[hybrid DFT (HSE06)] NaBiW2O8 [I-4]: calculated Eg (direct) = 4.74 eV; vs experiment: NaBiW2O8 (alloy, I41/a): band gap = 3.6 eV (10 K, optical transmission)
[hybrid DFT (HSE06)] Ba2TiTeO6 [P4mm]: volume = 14.8 Å^3/atom
[G₀W₀@r2SCAN, before the exciton] Mg1 P2 Sr2 [Cmc2_1, no. 36]: calculated fundamental gap from G0W0 without electron–hole interaction = 2.41 eV
[DFT (r2SCAN)] rock-salt YAs [Fm-3m, no. 225]: net magnetization = 0.00 Bohr magnetons per atom